According to PET-OMAD-S (machine-learned potential), ScN [Fm-3m] (on the lattice of TiN) (remark: without LO-TO splitting) has a highest optical phonon frequency at Γ of 494 cm^-1. As measured, ScN (Fm-3m) has a highest zone-centre phonon of 340.7 cm⁻¹ (film, spectroscopic ellipsometry).

According to MACE-MPA-0+D3(BJ) (machine-learned potential), HfSi2GeO8 [P2/m] (remark: without LO-TO splitting) has a highest optical phonon frequency at Γ of 881 cm^-1.

According to PET-OMat-S (machine-learned potential), Zr$_2$Ga$_6$C [Fm$\bar{3}$m, No. 225] (remark: without LO-TO splitting) has a highest optical phonon frequency at Γ of 238 cm^-1.

According to MACE-MPA-0 (machine-learned potential), Pb$_2$NbSnO$_6$ [I4/m, No. 87] (remark: without LO-TO splitting) has a highest optical phonon frequency at Γ of 477 cm^-1.

At the DFT (PBEsol) level, cubic perovskite cesium lead bromide (+2% [110] uniaxial strain) (remark: without LO-TO splitting) shows a highest optical phonon frequency at Γ of 94 cm^-1.

At the PET-OMAD-S (machine-learned potential) level, CuAu-ordered AlInAs$_2$ [P$\bar{4}$m2, No. 115] (+1.6% [110] uniaxial strain) (remark: without LO-TO splitting) shows a highest optical phonon frequency at Γ of 336 cm^-1.

At the PET-OMat-S+D3(BJ) (machine-learned potential) level, WS2 [P63/mmc] (+4.5% uniaxial strain along [1-100], other dimensions held) (remark: without LO-TO splitting) shows a highest optical phonon frequency at Γ of 426 cm^-1. When unstrained WS2 (P63/mmc) is measured, the highest zone-centre phonon is 438.3 cm⁻¹ (powder, 300 K, infrared reflectance).

At the PET-MAD-S 1.6 (machine-learned potential) level, zirconium nitride (ZrN) [P6$_3$/mmc, No. 194] (-0.5% isotropic strain within the (11$\bar{2}$0) plane) (remark: without LO-TO splitting) shows a highest optical phonon frequency at Γ of 639 cm^-1.

At the MACE-MPA-0+D3(BJ) (machine-learned potential) level, Mg5Zn3Se8 [R3m] (remark: without LO-TO splitting) shows a highest optical phonon frequency at Γ of 343 cm^-1.

At the MACE-MPA-0 (machine-learned potential) level, LaIrGe3 [I4mm] (at 6 GPa) (remark: without LO-TO splitting) shows a highest optical phonon frequency at Γ of 266 cm^-1.

According to revPBE, GaAl$_3$N$_4$ [P$\bar{4}$3m, No. 215] (remark: without LO-TO splitting) has a highest optical phonon frequency at Γ of 684 cm^-1.

According to MACE-MPA-0 (machine-learned potential), CsNaSe [F$\bar{4}$3m, No. 216] (remark: without LO-TO splitting) has a highest optical phonon frequency at Γ of 95 cm^-1.